Simulation summary

At the TM level, BaMnGe in P4/nmm, tetragonal shows a density of states N(E) averaged over approximately E_F ± 0.2 eV of 0.884 states/eV per atom, a spin polarisation near the Fermi level of -29.88 % and a maximum local spin moment of 3.674 μ_B. In experiments on it, the ordered moment is 3.7 μB (powder, for Mn, neutron diffraction).
At the optB88-vdW level, δ-Pd₂Al₃ in P3̄m1, trigonal (external pressure of 1.5 GPa) shows a density of states N(E) averaged over approximately E_F ± 0.2 eV of 0.238 states/eV per atom.
According to SG4, LaGaAl in C2/m, monoclinic has a density of states N(E) averaged over approximately E_F ± 0.2 eV of 0.491 states/eV per atom.
According to DFT-HSE06, Ta₃Sb in Pm3̄m, cubic (remark: doubtful) has a density of states N(E) averaged over approximately E_F ± 0.2 eV of 0.199 states/eV per atom and an average v_F of 4.977 10⁵ m/s.
At the DFT-HSE06 level, Ti₃Pt in Pm3̄n, cubic (ε_biax = +1% in the (111) plane) shows a density of states N(E) averaged over approximately E_F ± 0.2 eV of 0.851 states/eV per atom, a strain energy per atom of 1.687 meV per atom and a mean in-plane normal stress in the tension-positive convention of 1.628 GPa.
At the DFT-HSE06 level, Nb₂Pt in I4/mcm, tetragonal shows a density of states N(E) averaged over approximately E_F ± 0.2 eV of 0.658 states/eV per atom.
According to PBEsol+D3(BJ), Ba₂Al₃Sn in Pmm2, orthorhombic (constrained to the Ba₂Ga₃Sn lattice) has a density of states N(E) averaged over approximately E_F ± 0.2 eV of 0.631 states/eV per atom.
At the SOGGA level, NbTi2RuN4 in P3m1 shows a density of states N(E) averaged over approximately E_F ± 0.2 eV of 0.668 states/eV per atom.
At the DFT-r2SCAN level, BaLaAu₂Zn₂ in P3̄m1, trigonal shows a density of states N(E) averaged over approximately E_F ± 0.2 eV of 0.614 states/eV per atom, a direction-averaged ω_p of 4.187 eV, a basal-plane Drude plasma energy ħω_p of 4.772 eV, a Drude plasma frequency for light polarized along c of 2.655 eV, a directionally averaged resistivity–mean free path product of 17.23 10⁻¹⁶ Ω m² and a ρ_0λ within the basal plane of 13.55 10⁻¹⁶ Ω m².
According to BLYP, BaLa2Ga3 in P4/mmm has a density of states N(E) averaged over approximately E_F ± 0.2 eV of 0.841 states/eV per atom.
According to DFT-PBEsol, Sr₂CdSn₃ in Cm, monoclinic has a density of states N(E) averaged over approximately E_F ± 0.2 eV of 0.401 states/eV per atom, a Voigt–Reuss–Hill shear modulus of 16.38 GPa, a Young's modulus E in the Hill approximation of 43.30 GPa, a direction-averaged ω_p of 2.645 eV, a directionally averaged resistivity–mean free path product of 34.94 10⁻¹⁶ Ω m² and a Voigt-Reuss-Hill Poisson ratio ν_VRH of 0.321.
According to DFT (LDA), Au2Cu3 in I4/mmm (at 3 GPa) has a density of states N(E) averaged over approximately E_F ± 0.2 eV of 0.290 states/eV per atom.
According to DFT-PBEsol, Pd₃Mg in I4/mmm, tetragonal has a density of states N(E) averaged over approximately E_F ± 0.2 eV of 0.712 states/eV per atom and an average v_F of 2.683 10⁵ m/s.
At the LDA (VWN) level, MgIr₂Sn₂ in P3̄m1, trigonal shows a density of states N(E) averaged over approximately E_F ± 0.2 eV of 0.410 states/eV per atom.
According to DFT-PBEsol, Sc₆Sn₂O in Fm3̄m, cubic has a density of states N(E) averaged over approximately E_F ± 0.2 eV of 1.246 states/eV per atom, a Voigt–Reuss–Hill shear modulus of 35.58 GPa, a Young's modulus E in the Hill approximation of 94.05 GPa, an elastic constant C11 of 117.5 GPa, an elastic constant C12 of 73.04 GPa and an elastic constant C44 of 48.82 GPa.
According to rMS-RPBEl, Ru₂C in Pnnm, orthorhombic has a density of states N(E) averaged over approximately E_F ± 0.2 eV of 0.965 states/eV per atom.
According to DFT-PBEsol, AgAl₇ in C2/m, monoclinic has a density of states N(E) averaged over approximately E_F ± 0.2 eV of 0.380 states/eV per atom.
According to r2SCAN+rVV10, cobalt digermanide in Pnnm, orthorhombic has a density of states N(E) averaged over approximately E_F ± 0.2 eV of 0.413 states/eV per atom.
According to DFT (LDA), PtPd5 in P-6m2 has a density of states N(E) averaged over approximately E_F ± 0.2 eV of 2.215 states/eV per atom.
At the DFT (LDA) level, WCuAl in Imma, orthorhombic shows a density of states N(E) averaged over approximately E_F ± 0.2 eV of 0.332 states/eV per atom.
At the vdW-DF2 level, BaCu₂Ga₂ in I4/mmm, tetragonal shows a density of states N(E) averaged over approximately E_F ± 0.2 eV of 0.619 states/eV per atom.
At the LAK level, PtAg₃ in P6₃/mmc, hexagonal shows a density of states N(E) averaged over approximately E_F ± 0.2 eV of 0.258 states/eV per atom.
At the SG4 level, TaMoN in P4/nmm, tetragonal shows a density of states N(E) averaged over approximately E_F ± 0.2 eV of 0.262 states/eV per atom.
At the DFT-HSE06 level, IrSn₂ in Fm3̄m, cubic shows a density of states N(E) averaged over approximately E_F ± 0.2 eV of 0.353 states/eV per atom and an average v_F of 8.764 10⁵ m/s.
According to optB88-vdW, RuAl₃ in Pm3̄n, cubic has a density of states N(E) averaged over approximately E_F ± 0.2 eV of 0.370 states/eV per atom.
According to DFT-HSE06, ZrTaW2Ge2 in P4mm (on the lattice of ZrTaV2Ge2) has a density of states N(E) averaged over approximately E_F ± 0.2 eV of 0.401 states/eV per atom.
At the DFT-r2SCAN level, MnWV₄ in F4̄3m, cubic shows a density of states N(E) averaged over approximately E_F ± 0.2 eV of 0.720 states/eV per atom, a spin polarisation near the Fermi level of 69.77 % and a maximum local spin moment of 3.552 μ_B.
According to DFT-PBEsol, B2 MnPd (ε_biax = -1% in the (110) plane) (remark: not the ground state) has a density of states N(E) averaged over approximately E_F ± 0.2 eV of 0.586 states/eV per atom, a spin polarisation near the Fermi level of -55.50 %, a maximum local spin moment of 3.929 μ_B, a strain energy per atom of 2.227 meV per atom and a mean in-plane normal stress in the tension-positive convention of -2.528 GPa. Measurements on unstrained MnPd (CuAuI type, P4/mmm) find an ordered moment of 4.4 μB (for Mn, 298 K, neutron diffraction).
According to HISS, Ti5Al2 in C2/m (remark: doubtful: the average over energy may be far from the value at the Fermi level itself, and can even change the other way) has a density of states N(E) averaged over approximately E_F ± 0.2 eV of 0.523 states/eV per atom.
At the r2SCAN+SOC level, InB₄Sb₅ in Imm2, orthorhombic shows a density of states N(E) averaged over approximately E_F ± 0.2 eV of 0.071 states/eV per atom.
According to SCAN, InBiS2 in P2/c has a density of states N(E) averaged over approximately E_F ± 0.2 eV of 0.130 states/eV per atom.
According to DFT-r2SCAN, Sr₂IrCd in Cm, monoclinic has a density of states N(E) averaged over approximately E_F ± 0.2 eV of 0.697 states/eV per atom, an average v_F of 4.204 10⁵ m/s, a Voigt–Reuss–Hill shear modulus of 7.80 GPa, a Young's modulus E in the Hill approximation of 21.12 GPa, a Voigt-Reuss-Hill Poisson ratio ν_VRH of 0.355 and an isotropic aggregate V_P of 2.495 km s⁻¹.